Calculated properties

At the DFT-PBEsol level, hexagonal Sr2Sc2CAs2 (P-6m2) shows a lattice parameter along the a axis of 4.008 Å and a c of 12.47 Å. According to DFT-PBE, monoclinic Ti3MoSi8 (C2) has a lattice parameter along the a axis of 7.987 Å, a lattice constant b of 13.57 Å and a c of 3.521 Å. At the DFT-PBE level, monoclinic Mg2Ag5 (C2/m) shows a lattice parameter along the a axis of 9.355 Å, a lattice constant b of 4.109 Å, a c of 6.623 Å, a mass per unit volume of 7.730 g/cm^3, a mean nearest-neighbour distance of 2.900 Å and a β (conventional cell) of 97.19 degrees. At the DFT-PBE level, Bi substituting for Sn (site 3 of 3) in SnSiC2 (P3m1) (16.7% Bi) shows a lattice parameter along the a axis of 3.349 Å, a c of 17.30 Å, a mean dopant–neighbour distance over the 4 closest atoms of 2.525 Å and a ΔV_atom/V_atom of 4.733 %. According to DFT-r2SCAN, a Bi atom occupying a S lattice site (site 1 of 5) in rhombohedral Cd3Hg2S5 (R3m) (5% Bi-doped) has a lattice parameter along the a axis of 4.192 Å, a c of 51.59 Å, a mean dopant–neighbour distance over the 4 closest atoms of 2.795 Å and a ΔV_atom/V_atom of 2.062 %. According to DFT-PBE, Mn (Fm-3m) (remark: doubtful) has a lattice parameter along the a axis of 3.508 Å, a mass per unit volume of 8.451 g/cm^3, a mean nearest-neighbour distance of 2.481 Å and a closest atom–atom distance of 2.481 Å. As measured, Mn (I-43m) has a density of 7.4 g/cm³ (293 K). According to DFT-PBEsol, a (110) film of ScInN2 (about 9 Å thick ({100} on the underlying cubic axes)) has a lattice parameter along the a axis of 4.553 Å, a lattice constant b of 4.607 Å, a mean nearest-neighbour distance of 2.212 Å and a vertical height h between the lowest and highest atoms of 6.918 Å. At the DFT-PBEsol level, Sr2HfZrO6 (C2/m) shows a lattice parameter along the a axis of 9.971 Å, a lattice constant b of 5.779 Å and a c of 5.800 Å. At the DFT-PBE level, In substituting for Al in Al (Fm-3m) (12.5% In) shows a lattice parameter along the a axis of 4.150 Å, a mean dopant–neighbour distance over the 12 closest atoms of 2.935 Å and a ΔV_atom/V_atom of 8.410 %. At the DFT-PBEsol level, trigonal Hf3Zr3O2 (P321) shows a lattice parameter along the a axis of 5.545 Å, a c of 5.119 Å, a mass per unit volume of 10.25 g/cm^3, a mean nearest-neighbour distance of 2.232 Å and an average distance between Zr and its 2 nearest neighbours of 2.261 Å. According to DFT-PBEsol, trigonal In6P3SbAs2 (P31m) has a lattice parameter along the a axis of 7.392 Å, a c of 7.027 Å, a mass per unit volume of 5.260 g/cm^3, a mean nearest-neighbour distance of 2.589 Å and a closest atom–atom distance of 2.555 Å. According to rev-vdW-DF2, a Cu atom occupying a Ge lattice site (site 1 of 2) in rhombohedral Ge2BiSbTe5 (R3m) (25% Cu-doped) has a lattice parameter along the a axis of 4.236 Å, a c of 53.54 Å, a mean dopant–neighbour distance over the 3 closest atoms of 2.533 Å and a ΔV_atom/V_atom of -1.562 %. According to DFT (LDA), GaAlP2 (P3m1) has a lattice parameter along the a axis of 3.821 Å and a c of 18.89 Å. At the DFT-PBE level, a Ga atom occupying a Si lattice site in willemite-II Si3N4 (I-43d) (16.7% Ga-doped) shows a lattice parameter along the a axis of 6.587 Å, a mean dopant–neighbour distance over the 4 closest atoms of 1.892 Å and a ΔV_atom/V_atom of 4.618 %. At the DFT-PBEsol level, a Cu atom occupying a Fe lattice site (next to 6 Fe and 6 Pd) in trigonal FeCo3Pd2 (P3m1) (16.7% Cu-doped) shows a lattice parameter along the a axis of 2.599 Å, a c of 24.84 Å, a mean dopant–neighbour distance over the 12 closest atoms of 2.612 Å and a ΔV_atom/V_atom of -0.086 %. At the DFT-r2SCAN level, a B atom occupying a C lattice site in rhombohedral TiNbC2 (R-3m) (site fraction 1/14) shows a lattice parameter along the a axis of 3.129 Å, a c of 15.28 Å, a mean dopant–neighbour distance over the 6 closest atoms of 2.238 Å and a ΔV_atom/V_atom of 0.685 %. According to rVV10, trigonal ScGe2SbTe5 (P3m1) has a lattice parameter along the a axis of 4.284 Å and a c of 17.29 Å. According to DFT-PBEsol, Ti substituting for Ta in TaMoN2 (P-6m2) (1 in 9) has a lattice parameter along the a axis of 2.888 Å, a c of 5.667 Å, a mean dopant–neighbour distance over the 6 closest atoms of 2.184 Å and a ΔV_atom/V_atom of -0.731 %. At the DFT-r2SCAN level, orthorhombic Al3PAs2 (Imm2) shows a lattice parameter along the a axis of 3.967 Å, a lattice constant b of 11.88 Å and a c of 5.607 Å. According to DFT-PBEsol, tetragonal Al2AsSb (P-4m2) has a lattice parameter along the a axis of 4.190 Å and a c of 5.926 Å. According to DFT-r2SCAN, an I atom occupying a Te lattice site in monoclinic Sn4S5Te2Se (Cm) (25% I-doped) has a lattice parameter along the a axis of 13.28 Å, a lattice constant b of 7.671 Å, a c of 7.865 Å, a mean dopant–neighbour distance over the 4 closest atoms of 3.199 Å and a ΔV_atom/V_atom of 0.533 %. At the DFT-PBEsol level, an O atom occupying a C lattice site in tetragonal HfC (I4/mmm) (+0.5% biaxial strain in the (001) plane, 1/16 doping) shows a lattice parameter along the a axis of 3.272 Å, a c of 4.591 Å, a mean dopant–neighbour distance over the 6 closest atoms of 2.355 Å and a ΔV_atom/V_atom of -0.116 %. At the DFT-PBE level, Sr2ZnS3 (Pnma) shows a lattice parameter along the a axis of 8.536 Å, a lattice constant b of 4.094 Å, a c of 16.51 Å, a mass per unit volume of 3.878 g/cm^3, a mean nearest-neighbour distance of 2.572 Å and an average distance between Sr and its 7 nearest neighbours of 3.086 Å. In the lab, Sr2ZnS3 (Pnma) shows a = 8.458, b = 4.069, c = 16.401 Å (powder, on the paper's own axes). According to DFT-PBEsol, monoclinic GaAl4P5 (Cm) has a lattice parameter along the a axis of 6.694 Å, a lattice constant b of 3.865 Å and a c of 15.92 Å.